Simulation summary

Q: What does r²SCAN+rVV10 give for ScSiTe$_3$ (P$\bar{3}$1m, trigonal)?
A: The density is 4.95 g/cm3, the energy relative to competing phases is -46 meV/atom and the cohesion energy is 4.11 eV per atom.

Q: What does r2SCAN meta-GGA give for Li$_2$TmZn$_4$ (P6$_3$/mmc, hexagonal)?
A: The density is 6.30 g/cm3, the energy relative to competing phases is 44 meV/atom and the total density of states (TDOS) at E$_F$ is 0.42 per eV per atom.

Task: estimate the HSE06 hybrid DFT result for BaAl$_2$Si$_2$O$_8$ (P$\bar{3}$, trigonal).
Answer: calculated band gap E$_g$ 6.71 eV

Task: estimate the G0W0@r²SCAN result for Ca(ClO$_2$)$_2$ (C2, monoclinic).
Answer: minimum direct gap from r²SCAN-based G₀W₀ 4.99 eV and lowest direct bandgap relative to the fundamental bandgap (one-shot GW from r2SCAN) 0.12 eV

Q: What does r2SCAN meta-GGA give for FeGeO3 (P-1)?
A: The net magnetic moment μ is 0.80 Bohr magnetons per atom.

Q: What does r²SCAN+rVV10 give for Mg$_2$WTe$_2$Cl$_4$ (P3m1, trigonal)?
A: The formation energy from the elements is -1.50 eV per atom.

Q: What does HSE06 hybrid DFT give for PbBiO$_2$I (Imma, orthorhombic)?
A: The calculated band gap E$_g$ is 2.46 eV.
Experimentally, PbBiO2I (alloy, I4/mmm) has a band gap of 2.34 eV (optical absorption).

Task: estimate the r²SCAN+rVV10 result for TiSiN2F (R3m) (remark: the magnetic order is undecided).
Answer: largest atomic magnetic moment 0.47 μ_B, μ_0M_s 0.16 T, absolute DOS spin polarization at E$_F$ 6 % and magnetic energy difference ΔE = E$_{other}$ − E$_{FM}$ (lowest-energy other order) 0.0 meV per magnetic atom

Task: estimate the r²SCAN+rVV10 result for Ba$_3$PtTe$_2$ (Immm, orthorhombic).
Answer: total (electronic + ionic) dielectric constant 19.6

Q: What does r2SCAN meta-GGA give for NaAgAl (Cmcm, orthorhombic)?
A: The formation energy from the elements is -0.07 eV per atom.

Q: What does r²SCAN+rVV10 give for MoTe2 (Pmn21)?
A: The hyperbolic window width ΔE is 0.00 eV, the C* value in CIELAB colour space is 3, the CIE 1976 lightness (L*) is 71, the CIE a* is -1, the color coordinate b* is -3 and the fraction of incident solar radiation absorbed by a flat surface is 59 %.

Q: What does r2SCAN meta-GGA give for CaHgIn6 (Fm-3m)?
A: The density is 7.46 g/cm3, the cohesion energy is 2.30 eV per atom and the total density of states (TDOS) at E$_F$ is 0.42 per eV per atom.

Task: estimate the DFT (PBEsol) result for Ba3Mg3CuHg2 (P-62m).
Answer: formation energy from the elements -0.26 eV per atom

Q: What does HSE06 hybrid DFT give for Cu$_2$MgGeTe$_4$ (Pmn2$_1$, orthorhombic)?
A: The calculated band gap E$_g$ is 0.93 eV.

Q: What does r²SCAN+rVV10 give for LiTaN$_2$ (P6$_3$/mmc, hexagonal)?
A: The formation energy from the elements is -1.24 eV per atom.

Q: What does r²SCAN, of the electrons alone, at long wavelengths give for Na$_4$Al$_3$Si$_3$O$_{12}$Cl (P6$_3$, hexagonal)?
A: The refractive index is 1.441 and the refractive index anisotropy (Δn) is 0.028.
As measured, Na4Al3Si3O12Cl (sodalite, P-43n) has a refractive index of 1.48 (at 589 nm).